First-principles data

Crystal & Space group & System & Functional & Remark & Result & measured \\
\hline
TiTaC2 & R-3m & Mo substituting for Ti (site 2 of 3), 8.33% Mo & HSE06 & - & density of states within about 0.4 eV of the Fermi level 0.230 states/eV per atom & - \\
Zr3VTe8 & R-3m & As substituting for Te (next to 1 V and 2 Zr), 1 in 16 & rVV10 & - & substitution energy 0.7 eV & - \\
Ba2LaN2 & C2/m, #12 & - & vdW-DF2 & - & density of states within about 0.4 eV of the Fermi level 0.351 states/eV per atom & - \\
Al2BAs3 & I-4m2, #119 & boron-site gallium (Ga_B), 1 in every 5 substituted & r²SCAN & - & substitution energy -2.1 eV & - \\
Sr2GdO4 & Pbam & (100) surface, 6.1 Å film & r²SCAN & - & magnetic moment 0.9 μB/atom & - \\
Y8Al & I4/mmm & (100) surface, 10.4 Å film & PET-OMat-S (machine-learned potential) & - & surface energy 0.9 J/m2 & - \\
Al2O3 & Cmc21, #36 & (100) surface plane, 9.7 Å thick film & optB88-vdW & - & calculated smallest direct gap 2.535 eV & bulk Al2O3 (R-3c): band gap 8.8 eV \\
Ta3W4 & I4/mmm, #139 & - & r2SCAN+SOC & - & density of states within about 0.4 eV of the Fermi level 0.601 states/eV per atom & - \\
CrB2 & R-3m, #166 & (11-20) surface plane, 8.7 Å thick film & r²SCAN & doubtful: it includes the strain energy of another functional's geometry & surface energy 3.2 J/m2 & - \\
Pd4Au3Al & I4/mmm, #139 & - & r²SCAN & - & lattice constant a 4.129 Å; lattice constant c 14.71 Å; density 13.81 g/cm³; mean distance to the nearest neighbour 2.731 Å; shortest distance between two atoms 2.700 Å & - \\
ScHf2TaC4 & P2/m & neutral Hf vacancy (site 1 of 2), 32-atom cell, from the pure elements & AM05 & doubtful: it includes the strain energy of another functional's geometry & formation energy 9.3 eV & - \\
In4Ga4SiP5Sb2 & Cm & close pair & r²SCAN & - & shortest distance between the two Si atoms 3.874 Å & - \\
MgCdSSe & P3m1, #156 & neutral interstitial hydrogen atom (H_i), 48-site supercell & AM05 & doubtful: the moment doesn't fit the electron count, so bands are partly filled on this k-mesh & net spin moment of the cell 0.778 μB; largest spin moment on one atom 0.192 μB & - \\
TaCrN & P31m, #157 & - & GGA-PBEsol & - & density of states within about 0.4 eV of the Fermi level 0.693 states/eV per atom & - \\
Mg2Hg2ZnS5 & Cm & I substituting for S (next to 2 Hg, 1 Mg and 1 Zn), 1 in 15 & r²SCAN & - & substitution energy 1.3 eV & - \\
MoNiB2 & P21/m & (010) surface, 9.1 Å film & r2SCAN+rVV10 & - & work function 5.0 eV & - \\
MgCdZn3Te5 & Cm, #8 & (010) surface plane, 8.8 Å thick film & PET-OMAD-S (machine-learned potential) & - & surface energy 0.3 J/m2 & - \\
Sc4BiSbS2 & C2/c, #15 & - & r2SCAN+SOC & doubtful: it includes the strain energy of another functional's geometry & formation energy -1.5 eV/atom & - \\
AgNCO & P21/m & neutral C-on-N antisite, 32-atom cell & vdW-DF-cx & - & net spin moment of the cell 1 μB; largest spin moment on one atom 0.384 μB & - \\
MgLa2Ge2 & P4/mbm & neutral La-on-Mg antisite, 30-atom cell & rev-vdW-DF2 & - & density of states within about 0.4 eV of the Fermi level 0.526 states/eV per atom & - \\
Ti3Ir2CuGaAl2 & Amm2 & (010) surface, 12.4 Å film & r²SCAN & - & mean distance to the nearest neighbour 2.544 Å; distance between the film's outermost nuclei 10.69 Å; shortest distance between two atoms 2.478 Å & - \\
MnRh5Cu2 & I4/mmm, #139 & - & r²SCAN & doubtful & formation energy -0.1 eV/atom & - \\
SrLaGaO4 & I4mm & - & HSE12 & - & calculated smallest direct gap 5.524 eV & - \\
NaCrSe2 & R3m, #160 & selenium-site sulfur (S_Se) (site 2 of 2), 1 in every 14 substituted & r²SCAN & - & net spin moment of the cell 21 μB; largest spin moment on one atom 3.087 μB & - \\